First-principles data

At the BEEF-vdW level, TiMnPd6 in P4/mmm shows a magnetic moment per atom of 0.56 μB/atom.

According to GAM, Fe6SnGe in P4/mmm (on the lattice of Fe6GaGe) has a magnetic moment per atom of 1.93 μB/atom.

At the r2SCAN meta-GGA level, CoGaB2O6 in R-3 (spins alternating (0001) planes) shows a magnetic moment per atom of 0.00 μB/atom.

According to MS0, BaNiSe2O8 in R-3 has a magnetic moment per atom of 0.17 μB/atom.

According to DFT-LDA, MnAu5 in Cmmm has a magnetic moment per atom of 0.71 μB/atom.

At the DFT-LDA level, Co2NiPt2 in R3m (on the lattice of Co2NiAl2) shows a magnetic moment per atom of 0.85 μB/atom.

According to PBEsol+SOC, Fe7Al2 in P-3m1 has a magnetic moment per atom of 1.55 μB/atom.

According to r2SCAN meta-GGA, VMo2S4 in C2/m (-1.2% uniaxial strain along [001]) has a magnetic moment per atom of 0.38 μB/atom.

At the HSE12s level, Fe3Pt in P2/m shows a magnetic moment per atom of 2.48 μB/atom. As measured, Fe0.75Pt0.25 (Pm-3m) has a saturation moment per atom of 2.15 μB.

According to DFT (PBEsol), hexagonal Mn3Sn in P63/mmc has a magnetic moment per atom of 1.24 μB/atom.

According to r2SCAN meta-GGA, Co6Al2BC in R-3m has a magnetic moment per atom of 0.51 μB/atom.

At the BEEF-vdW level, FeN in I4/mmm shows a magnetic moment per atom of 0.00 μB/atom.

At the vdW-DF-cx level, FeNi in Pm-3m (on the lattice of FePd) shows a magnetic moment per atom of 1.83 μB/atom. In experiments on unstrained FeNi (alloy, Fm-3m), the saturation moment per atom is 1.64 μB (magnetic induction).

At the DFT (PBEsol) level, LiZnFeO3 in C2 (remark: doubtful: it relaxed to a cell whose proportions differ from the given one's by over 8%) shows a magnetic moment per atom of 0.00 μB/atom.

At the DFT (PBEsol) level, CuMn2InS4 in I-42m (on the lattice of CuMn2InSe4) shows a magnetic moment per atom of 0.00 μB/atom.

At the r2SCAN meta-GGA level, VAu3 in Pm-3m (spins tetrahedral) shows a magnetic moment per atom of 0.00 μB/atom.

At the HSE06 hybrid DFT level, Co3P2O8 in Cmce shows a magnetic moment per atom of 0.69 μB/atom.

At the PBEsol+SOC level, FeIrPtGa in F-43m shows a magnetic moment per atom of 0.86 μB/atom.

According to HSE06 hybrid DFT, Eu2H3Cl in P-3m1 (+1.6% biaxial strain in the (0001) plane) has a magnetic moment per atom of 2.33 μB/atom.

According to HISS, FeCo3Ni3 in Cm has a magnetic moment per atom of 1.59 μB/atom.

According to r2SCAN meta-GGA, NiZn3Mn8O16 in P-4m2 has a magnetic moment per atom of 0.07 μB/atom.

At the HSEsol level, Ca2NiN2 in I4/mmm shows a magnetic moment per atom of 0.00 μB/atom.

According to v2-sregTM, NbFePd4 in Cmmm has a magnetic moment per atom of 0.00 μB/atom.

At the WC level, VO2 in Pnnm (on the lattice of MnO2) shows a magnetic moment per atom of 0.33 μB/atom.